DFT results

| Crystal | Space group | Case | Functional | Result | expt. |
|---|---|---|---|---|---|
| Ba<sub>2</sub>AuO<sub>2</sub>I | R-3m | - | HSE06 | a 4.360 angstrom; unit-cell parameter c 31.52 angstrom; mass per unit volume 6.053 g/cc; average nearest-neighbor distance 2.472 angstrom; shortest interatomic distance d<sub>min</sub> 1.999 angstrom | - |
| Ca<sub>4</sub>Au<sub>3</sub>Sb | I4/mmm | Ag atom occupying an Au lattice site (Ag<sub>Au</sub>) (14-fold site), substitution level 1/12 | r2SCAN | a 5.239 angstrom; unit-cell parameter c 14.50 angstrom; ⟨d<sub>NN</sub>⟩ (dopant site, 14-fold coordination) 3.410 angstrom; volumetric strain based on volume per atom 0.235 % | - |
| TaW<sub>2</sub>Mo<sub>5</sub> | I4/mmm | vanadium atom occupying a W lattice site, substitution level 1/8 | r2SCAN | a 6.331 angstrom; unit-cell parameter c 6.327 angstrom; ⟨d<sub>NN</sub>⟩ (dopant site, 8-fold coordination) 2.730 angstrom; volumetric strain based on volume per atom -0.490 % | - |
| TiRh<sub>4</sub>Zn<sub>2</sub>Al | P4/mmm | vanadium atom occupying a Ti lattice site, substitution level 1/4 | r2SCAN | a 4.222 angstrom; unit-cell parameter c 6.031 angstrom; ⟨d<sub>NN</sub>⟩ (dopant site, 8-fold coordination) 2.580 angstrom; volumetric strain based on volume per atom -0.485 % | - |
| SnSiGe2 | P3m1 | - | PBEsol | a 4.114 angstrom; unit-cell parameter c 13.57 angstrom | - |
| Ga<sub>3</sub>PAsSb | Pmn2<sub>1</sub> | Pb atom occupying a Ga lattice site (Pb<sub>Ga</sub>) (next to 1 As, 2 P and 1 Sb), substitution level 1/12 | r2SCAN | a 4.140 angstrom; unit-cell edge length b 12.36 angstrom; unit-cell parameter c 5.780 angstrom; ⟨d<sub>NN</sub>⟩ (dopant site, 4-fold coordination) 2.760 angstrom; volumetric strain based on volume per atom 3.995 % | - |
| Y<sub>3</sub>In<sub>4</sub> | R-3 | Zn atom occupying an In lattice site (Zn<sub>In</sub>) (8-fold site), substitution level 1/16 | r2SCAN | a 14.04 angstrom; unit-cell parameter c 6.372 angstrom; ⟨d<sub>NN</sub>⟩ (dopant site, 8-fold coordination) 3.066 angstrom; volumetric strain based on volume per atom -1.115 % | - |
| Ir<sub>3</sub>Sn<sub>4</sub> | P-1 | - | PBEsol | a 4.166 angstrom; unit-cell edge length b 5.553 angstrom; unit-cell parameter c 6.581 angstrom; mass per unit volume 12.58 g/cc; average nearest-neighbor distance 2.663 angstrom; mean Ir–neighbor distance (8 nearest neighbors) 2.750 angstrom | - |
| chalcopyrite ZnSiAs<sub>2</sub> | - | Au atom occupying a Zn lattice site (Au<sub>Zn</sub>), substitution level 1/16 | r2SCAN | a 5.628 angstrom; unit-cell parameter c 10.88 angstrom; ⟨d<sub>NN</sub>⟩ (dopant site, 4-fold coordination) 2.506 angstrom; volumetric strain based on volume per atom 0.328 % | - |
| La<sub>2</sub>OS<sub>2</sub> | Cmc2<sub>1</sub> | - | HSE06 | a 4.077 angstrom; unit-cell edge length b 15.47 angstrom; unit-cell parameter c 7.283 angstrom; mass per unit volume 5.176 g/cc; average nearest-neighbor distance 2.589 angstrom; shortest interatomic distance d<sub>min</sub> 2.343 angstrom | - |
| Mg<sub>4</sub>AuZn<sub>3</sub> | R-3m | Ag atom occupying an Au lattice site (Ag<sub>Au</sub>), substitution level 1/4 | r2SCAN | a 4.618 angstrom; unit-cell parameter c 22.57 angstrom; ⟨d<sub>NN</sub>⟩ (dopant site, 8-fold coordination) 2.839 angstrom; volumetric strain based on volume per atom 0.264 % | - |
| RbTlC2O6 | R-3 | - | r2SCAN | a 5.050 angstrom; unit-cell parameter c 20.14 angstrom | - |
| Ca2MgCu4Ga3 | C222 | - | r2SCAN | a 5.892 angstrom; unit-cell edge length b 17.71 angstrom; unit-cell parameter c 10.39 angstrom | - |
| Fe<sub>5</sub>Al | C2/m | Pt atom occupying a Fe lattice site (Pt<sub>Fe</sub>) (next to 8 Fe), substitution level 1/20 | r2SCAN | a 4.029 angstrom; unit-cell edge length b 12.08 angstrom; unit-cell parameter c 3.021 angstrom; ⟨d<sub>NN</sub>⟩ (dopant site, 8-fold coordination) 2.587 angstrom; volumetric strain based on volume per atom 1.983 % | - |
| Sr<sub>2</sub>In<sub>2</sub>Bi<sub>2</sub>As | C2/m | - | r2SCAN | a 12.99 angstrom; unit-cell edge length b 4.324 angstrom; unit-cell parameter c 8.598 angstrom | - |
| ZrTiZn4 | F-43m | Li substituting for Zn, 1 in 16 | r2SCAN | a 7.223 angstrom; ⟨d<sub>NN</sub>⟩ (dopant site, 6-fold coordination) 2.522 angstrom; volumetric strain based on volume per atom 0.095 % | - |
| YScN<sub>2</sub> | C2 | C atom occupying a N lattice site (C<sub>N</sub>) (site 1 of 3), substitution level 1/24 | r2SCAN | a 5.785 angstrom; unit-cell edge length b 10.00 angstrom; unit-cell parameter c 5.777 angstrom; ⟨d<sub>NN</sub>⟩ (dopant site, 6-fold coordination) 2.381 angstrom; volumetric strain based on volume per atom 0.464 % | - |
| Pd<sub>5</sub>ZnSe | P4/mmm | - | PBEsol | a 3.929 angstrom; unit-cell parameter c 6.910 angstrom | a = 3.936, c = 6.913 Å (single crystal, 100 K, single-crystal synchrotron X-ray diffraction) |
| NbSi7N8O4 | P1 | far pair | HSE06 | a 7.353 angstrom; unit-cell edge length b 7.475 angstrom; unit-cell parameter c 9.141 angstrom; minimum distance between the two niobium atoms 4.906 angstrom | - |
| MoReS<sub>2</sub>Te<sub>2</sub> | P3m1 | Bi atom occupying a Re lattice site (Bi<sub>Re</sub>) (site 1 of 2), substitution level 1/6 | r2SCAN+D3(BJ) | a 3.416 angstrom; unit-cell parameter c 26.16 angstrom; ⟨d<sub>NN</sub>⟩ (dopant site, 3-fold coordination) 2.668 angstrom; volumetric strain based on volume per atom 4.498 % | - |
| Co<sub>4</sub>Ni<sub>2</sub>Cu | P3m1 | Ru atom occupying a Co lattice site (Ru<sub>Co</sub>) (site 6 of 8), 12.5% Ru doping | PBEsol | a 2.495 angstrom; unit-cell parameter c 28.05 angstrom; ⟨d<sub>NN</sub>⟩ (dopant site, 12-fold coordination) 2.507 angstrom; volumetric strain based on volume per atom 2.841 % | - |
| Ta<sub>8</sub>V | I4/mmm | - | r2SCAN | a 9.825 angstrom; unit-cell parameter c 3.269 angstrom | - |
| K<sub>2</sub>ZnO<sub>2</sub> | Ibam | Ba atom occupying a K lattice site (Ba<sub>K</sub>), substitution level 1/12 | r2SCAN | a 6.093 angstrom; unit-cell edge length b 10.42 angstrom; unit-cell parameter c 5.442 angstrom; ⟨d<sub>NN</sub>⟩ (dopant site, 10-fold coordination) 3.011 angstrom; volumetric strain based on volume per atom 3.520 % | - |
| Ti<sub>2</sub>Pd<sub>2</sub>InSb | Fdd2 | Sn atom occupying an In lattice site (Sn<sub>In</sub>), substitution level 1/4 | r2SCAN | a 8.715 angstrom; unit-cell edge length b 8.720 angstrom; unit-cell parameter c 12.40 angstrom; ⟨d<sub>NN</sub>⟩ (dopant site, 10-fold coordination) 2.923 angstrom; volumetric strain based on volume per atom 0.064 % | - |